Simulation summary

Q: What does SevenNet-0 (machine-learned potential) give for WIr2 in Cmcm?
A: The average volume per atom is 14.9 Å³ per atom.

Task: estimate the DFT-PBEsol result for FePt in P4/mmm (using the TaPt cell parameters).
Answer: total magnetic moment per atom 1.70 μB per atom
Measurements on unstrained FePt (P4/mmm) find a net moment of 1.7 μB/atom.

Task: estimate the LMBJ result for Al2Ga2SnSb2Te in C2.
Answer: conduction-band effective mass 0.19 m₀

Q: What does DFT-HSE06 give for Zn7S3Te4 in Imm2 (+1.5% shear strain between [001] and [100])?
A: The calculated E_gap is 1.55 eV.